Simulation summary

| formula | symmetry | system | method | remark | mean atomic volume [Å^3/atom] | measured |
|---|---|---|---|---|---|---|
| rhombohedral barium hexafluoronickelate(IV) | R-3m, rhombohedral | - | LDA | - | 13 | - |
| tetragonal CoNi5 | P4/mmm, tetragonal | - | PET-OMat-S (machine-learned potential) | - | 11 | - |
| triclinic C18H12N4 | P-1, triclinic | P = 2 GPa | rVV10 | - | 9 | C18H12N4 (P-1) at ambient pressure: volume 11.19 Å³/atom (295 K, diffraction) |
| orthorhombic HfZr2N2 | Immm, orthorhombic | - | HSE06 | - | 14 | - |
| trigonal CoNiAl | P3m1, trigonal | - | PET-OMat-S (machine-learned potential) | - | 12 | - |
| cubic Ta7Pd | Pm-3, cubic | - | HSE06 | - | 18 | - |
| Ba2YAgO4 | P4/mmm | at 5 GPa | r2SCAN | - | 19 | - |
| chalcopyrite cadmium silicon diarsenide | - | P = 4 GPa | SCAN+rVV10 | - | 22 | - |
| orthorhombic Cu2InAlSe4 | Aem2, orthorhombic | - | PBEsol | - | 23 | - |
| trigonal Ge6SiC | P3m1, trigonal | (0001) in-plane biaxial strain of -3.6% | r2SCAN | - | 19 | - |
| A15 Nb3Au | - | [001] axis strained uniaxially by +1.5% | PET-OMat-S (machine-learned potential) | - | 18 | unstrained Nb3Au (Pm-3n): volume 17.73 Å³/atom (diffraction) |
| tetragonal Pb2Mg2SeTe3 | P-4m2, tetragonal | - | PET-OMAD-S (machine-learned potential) | - | 37 | - |
| rhombohedral Sn7S2Se2Te3 | R-3m, rhombohedral | - | r2SCAN | - | 28 | - |
| orthorhombic Cd2GeSe4 | Aem2, orthorhombic | - | MACE-MPA-0 (machine-learned potential) | - | 29 | - |
| CrV3P4 | Pm | - | r2SCAN | - | 13 | - |
| tetragonal potassium metaniobate | - | - | HSE06 | - | 13 | volume 12.98 Å³/atom (diffraction) |
| Cu6Si | P4/mmm | - | PBEsol | - | 12 | - |
| TlAu2Sb | P4/mmm | - | r2SCAN | - | 24 | - |
| CaB6 | Pm-3m | - | PBEsol | - | 10 | volume 10.17 Å³/atom (diffraction) |
| ScAuGa | C2/m | - | PBEsol | - | 18 | - |
| Sn2HgSeTe2 | I4/mmm | - | HSE06 | - | 30 | - |
| fcc argon | - | - | rVV10 | - | 34 | - |
| WC-type NbN | P-6m2 | - | rMS-RPBEl | - | 11 | volume 10.44 Å³/atom (diffraction) |
| trigonal silver selenogallate | P3m1, trigonal | - | r2SCAN | - | 22 | AgGaSe2 (I-42d): volume 24.26 Å³/atom (diffraction) |
| rhombohedral YAgO2 | R-3m, rhombohedral | - | SevenNet-l3i5 (machine-learned potential) | - | 17 | - |
| monoclinic Zn2GaAl | C2/m, monoclinic | - | HSE06 | doubtful: it relaxed to a cell whose proportions differ from the given one's by over 8% | 16 | - |
| hexagonal Hf6RhPb2 | P-62m, hexagonal | [0001] axis strained uniaxially by +1% | PET-OMAD-S (machine-learned potential) | - | 21 | - |
| trigonal V3MoN2 | P3m1, trigonal | - | HSE06 | - | 11 | - |
| trigonal Cd4S2SeTe | P3m1, trigonal | - | r2SCAN | - | 29 | - |
| tetragonal Ti2Ru2CoCuAl2 | P-4m2, tetragonal | P-4m2 configuration, 33% heteroatomic pairs | r2SCAN+rVV10 | - | 13 | - |
| orthorhombic Co5Ge3 | Cmmm, orthorhombic | (010) in-plane biaxial strain of +2.4% | PBEsol | - | 12 | - |
| rhombohedral Ge4SiC5 | R3m, rhombohedral | P = 8 GPa | rev-vdW-DF2 | - | 12 | - |